Crystal, Space group, System, observed, Functional, Result
(100) SnSc₃C surface, No. 221, -, -, r²SCAN+rVV10, surface energy 1.54 J/m2
A15 Mo₃Si, -, -, volume = 14.61 Å³/atom (diffraction), PBEsol, volume 14.4 A^3/atom
Mn₂La₂Si₂N, No. 12, -, -, r2SCAN, volume 18.8 A^3/atom
Mg3TeO6, R3, -, -, r²SCAN+rVV10, ΔH_f -2.41 eV atom⁻¹
SnRhHf, No. 190, -, -, r2SCAN, ΔH_f -0.78 eV atom⁻¹
(001) SnWTa₂ surface, No. 131, -, -, r2SCAN, surface energy 2.50 J/m2
WO3, P21/c, start: r²SCAN, "WO3 (monoclinic, P21/c): band gap = 2.8 eV", GW (G0W0@r²SCAN), calculated bandgap energy 3.29 eV
Cu₃DyBa₂O₇, No. 47, -, -, r2SCAN, volume 13.2 A^3/atom
(112) Zn₃Co surface, No. 139, -, -, r2SCAN, surface energy 1.35 J/m2
Ta₃ScO₉, No. 11, -, -, HSE06, calculated bandgap energy 4.94 eV
Y3C, P-3m1, (01-12) surface, -, r²SCAN+D4, surface energy 1.01 J/m2
Au₃RbSe₂, No. 164, -, volume = 28.17 Å³/atom (diffraction), r2SCAN, volume 29.7 A^3/atom
Sn₃BaS₄, No. 6, -, -, r²SCAN+rVV10, net magnetic moment μ 0.00 μB per atom
In3SbTe3, Cm, (010) surface, -, r²SCAN+rVV10, electron affinity at the semilocal level 4.50 eV; semilocal ionisation potential IP = E_vac − E_V 4.91 eV
chalcopyrite InAgS₂, -, -, -, "HSE06 with spin-orbit coupling where it matters, averaged at 300 K, over all directions", average hole effective mass (HSE06) 0.86 m_0
(210) σ-IrNb₂ surface, -, -, -, r²SCAN+rVV10, surface energy 3.12 J/m2